DFT results

With DFT (r2SCAN), we obtain for Sc2Fe2Si2C (space group C2/m, monoclinic) an atomic volume of 13.6 Å3/atom.
Calculations on Dy6TlSi2 (space group Immm, orthorhombic) with DFT (r2SCAN) yield an atomic volume of 26.1 Å3/atom.
With DFT (r2SCAN), we obtain for CsUNbO6 (space group P21/c) an atomic volume of 19.0 Å3/atom. In experiments on it, the volume is 18.50 Å³/atom (diffraction).
Calculations on Cs2SiSe3 (space group C2/m, monoclinic) with r2SCAN+rVV10 yield an atomic volume of 36.2 Å3/atom.
With r2SCAN+rVV10, we obtain for NaSn2P2 (space group R-3m, rhombohedral) an atomic volume of 23.6 Å3/atom.
Calculations on Zr4N5 (space group C2/m, monoclinic) with DFT (r2SCAN) yield an atomic volume of 13.2 Å3/atom.
Calculations on Li4Ba3As4 (space group Immm, orthorhombic) with r2SCAN+rVV10 yield an atomic volume of 24.0 Å3/atom.
Calculations on Ge5Te6 (space group C2/m) with r2SCAN+D4 yield an atomic volume of 27.0 Å3/atom.